Simulation summary

LDA gives InAl4As4Sb [R3m] an elastic constant C13 of 34.88 GPa, an elastic constant C33 of 132.9 GPa, an elastic constant C44 of 31.63 GPa, a VRH Poisson's ratio of 0.268, an empirically estimated Vickers hardness of 5.515 GPa and a polycrystalline longitudinal sound velocity of 5.135 km/s.
HSE06+D3(BJ) gives triclinic HfZrTiTeS₅ [P1] a hole effective mass (harmonic mean over directions) of 0.385 m0 and a mixing enthalpy with respect to R3 HfZrTiS₆ and R3 HfZrTiTe₆ of 16.23 meV per atom.
HSEsol predicts that orthorhombic MgLa₂ [Cmcm] has a density of states within about 0.2 eV of the Fermi energy of 0.998 states/eV per atom.
HSE06 predicts that tetragonal TiMo₇ [P4/mmm] (-3% equibiaxial strain in (001)) has a cell volume per atom of 15 Å³/atom.
HSE06 gives VNb2Pt [P42/mmc] a computed band gap E_g of 0.0 eV.
r2SCAN gives HfZrTi2As2 [I4mm] (at 10 GPa) a softest optical mode frequency at q = 0 (negative if unstable) of 112.8 cm^-1.
PET-MAD-S 1.6 (machine-learned potential) predicts that orthorhombic Ba₂Cu₃S₅ [Cmmm] (+1% equibiaxial strain in (001)) (remark: without LO-TO splitting) has an ω_max(Γ) of 348 cm^-1.
MACE-MPA-0 (machine-learned potential) gives tetragonal WPtCd [P4/nmm] a B_0 of 141 GPa.
HSE06 predicts that Mg2ZnS3 [P63/mcm] (on the lattice of Mg2ZnSe3) has a computed direct band gap of 3.049 eV.
rev-vdW-DF2 gives cubic ScAgSn [F4̄3m] a cell volume per atom of 23 Å³/atom. When ScAgSn (P-62m) is measured, the volume is 20.94 Å³/atom (293 K, diffraction).
r²SCANh gives hexagonal ordered W₀.₂₅Mo₀.₇₅Se₂ [P6̄m2] (uniaxial [112̄0] strain of -1.5%) a computed direct band gap of 1.820 eV.
r2SCAN gives orthorhombic Ca₂MgSbAs [Cmc2₁] a theoretical density of 3.671 g/cm^3, an average nearest-neighbor distance ⟨d_NN⟩ of 2.880 Å, a lattice parameter along the a axis of 4.493 Å, a unit-cell parameter b of 17.21 Å, a lattice constant c of 7.044 Å and an average nearest-neighbor distance at the 6-coordinate Sb site of 3.073 Å.
MACE-MPA-0 (machine-learned potential) predicts that monoclinic RhNiAl₂ [Cm] has a B_0 of 162 GPa.
MS0 gives trigonal TiSi₂C₃ [P3m1] an E_form of -0.1 eV atom⁻¹.
PET-MAD-S 1.6 (machine-learned potential) gives cubic WRh₇ [Fm3̄m] (remark: without LO-TO splitting) an ω_max(Γ) of 236 cm^-1.
BLYP gives cubic TaIrSi [F4̄3m] a softest optical mode frequency at q = 0 (negative if unstable) of 181.4 cm^-1.
SevenNet-0 (machine-learned potential) gives hexagonal TiNi₂Al [P6₃/mmc] (remark: without LO-TO splitting) an ω_max(Γ) of 325 cm^-1.
PBEsol gives monoclinic CdAlSiN₃ [P2₁] a computed band gap E_g of 2.1 eV.
PBEsol gives tetragonal ZnGdPtGe₂ [I4̄m2] (lattice fixed to that of MgGdPtGe₂) (remark: without LO-TO splitting) an ω_max(Γ) of 242 cm^-1.
r2SCAN predicts that rhombohedral Na₂LiAg₃C₆ [R32] (uniaxial strain ∥ [112̄0]: +2.25%, transverse dimensions constant) has a static dielectric constant of 5.
PBEsol gives tetragonal Cu₂GaFeTe₄ [I4̄] a theoretical density of 6.128 g/cm^3, an average nearest-neighbor distance ⟨d_NN⟩ of 2.546 Å, a lattice parameter along the a axis of 5.919 Å, a lattice constant c of 11.80 Å and an average nearest-neighbor distance at the 4-coordinate Fe site of 2.531 Å.
BEEF-vdW gives tetragonal FeIr₂Al₃ [P4/mmm] an E_form of -0.8 eV atom⁻¹.
r2SCAN predicts that orthorhombic NbCuZn [Cmcm] has a density of states within about 0.2 eV of the Fermi energy of 0.660 states/eV per atom.
B3PW91 predicts that monoclinic ordered Ba₀.₅Sr₀.₅CO₃ [Pm] has a computed band gap E_g of 6.7 eV.
DD-r²SCANH predicts that orthorhombic BaSnO₂ [Pmmn] (lattice fixed to that of SrSnO₂) has a computed direct band gap of 2.491 eV.
CHGNet 0.3.0 (machine-learned potential) gives cubic ordered PtAl₀.₂₅Ga₀.₇₅Ge [P4̄3m] (uniaxial [001] strain of -2%) a ΔE vs. the undeformed cell of -0.219 meV per atom and an axial stress under uniaxial loading (tensile positive) of 0.265 GPa.
r2SCAN gives wurtzite CdS (uniaxial [0001] strain of +2%) a ΔE vs. the undeformed cell of 2.064 meV per atom and an axial stress under uniaxial loading (tensile positive) of 1.332 GPa.
PBEsol+DMFT predicts that orthorhombic ordered MoIn₀.₅Ga₀.₅O₄ [Imm2] has a largest local d moment surviving at long times in the paramagnet of 1.375 μ_B and a largest equal-time local magnetic moment of any d shell of 1.963 μ_B.
PBEsol gives TiRhAl2 [P-6m2] (on the lattice of TiAgAl2) a softest optical mode frequency at q = 0 (negative if unstable) of 109.3 cm^-1.
r2SCAN predicts that tetragonal Ga₂AlP₃ [I4̄m2] (+3% equibiaxial strain in (001)) has a cell volume per atom of 21 Å³/atom.
LDA predicts that tetragonal LaLiOSe [P4/nmm] has a hole effective mass (harmonic mean over directions) of 0.601 m0.
HSE06 gives orthorhombic Rb₂PdP₂ [Cmcm] (remark: doubtful: the k-points may have missed a band edge, or a crossing of bands) a computed band gap E_g of 1.9 eV.